Computed values

With r2SCAN, we obtain for Hg2Sb2O7 (space group Fd-3m) a volume per atom of 12.8 Å3/atom.

Calculations on Al1 Ir2 Zr1 (space group P63/mmc) with PBE yield a calculated bandgap of 0.00 eV.

With r²SCAN+U, we obtain for Ba2 Co1 Fe1 O6 (space group C2/m) a magnetization M of 0.50 Bohr magnetons per atom.

Calculations on Cs2 F2 O2 Sn1 (space group I4/mmm) with r2SCAN yield a magnetization M of 0.00 Bohr magnetons per atom.

Calculations on Zr2Nb5Ga (space group P4/mmm) with PBE yield a magnetization M of 0.00 Bohr magnetons per atom.

With r2SCAN, we obtain for double perovskite La2CoFeO6 (space group P21/c) a calculated minimum vertical gap between the valence and conduction bands of 1.19 eV.

With PBE, we obtain for Al1 F6 Li3 (space group R3) a bulk modulus B of 57 GPa.

Calculations on Hg1 Sc2 Se4 (space group Fd-3m) with r²SCAN+rVV10 yield a magnetization M of 0.00 Bohr magnetons per atom.

With r²SCAN+rVV10, we obtain for CaMnSn (space group P4/nmm) a magnetization M of 0.00 Bohr magnetons per atom.

With r2SCAN, we obtain for Al2 Ba1 F5 N1 (space group Immm) an enthalpy of formation of -3.02 eV atom⁻¹.

With r2SCAN, we obtain for BeGeS3 (space group P21) a density ρ of 3.06 g/cc, a formation energy with respect to competing phases of 50 meV per atom and a cohesive energy (E_coh) of 3.99 eV atom⁻¹.

In experiments on H2B4O7 (phase not stated), the formation enthalpy is -676.5 kcal/mol (298 K). Calculations on H2B4O7 (space group P21) with r2SCAN yield an enthalpy of formation of -2.17 eV atom⁻¹.

With rev-vdW-DF2, we obtain for Hf2 Os3 Sb2 (space group R3m) a magnetization M of 0.00 Bohr magnetons per atom.

With r²SCAN+U, we obtain for Fe4 Li5 Na3 O12 (space group C2) a density ρ of 3.79 g/cc and a formation energy with respect to competing phases of 24 meV per atom.

With a Pourbaix diagram (r²SCAN+U, with tabulated energies of ions and oxides), we obtain for Bi2 Mn3 O9 (space group P2/m) a maximum percentage of non-O, non-H atoms lost to dissolution or gas evolution at pH 14 from 0.6 to 1.5 V of 60 %, a volume ratio of oxygen-containing solid products to the parent phase at its least stable potential between 0.6 and 1.5 V at pH 14 of 0.4 and a largest thermodynamic driving force for aqueous decomposition at pH 14 over the 0.6 to 1.5 V potential window of 0.24 eV atom⁻¹.

Calculations on BaPdF6 (space group R-3) with r2SCAN yield a density ρ of 5.28 g/cc and a cohesive energy (E_coh) of 4.05 eV atom⁻¹.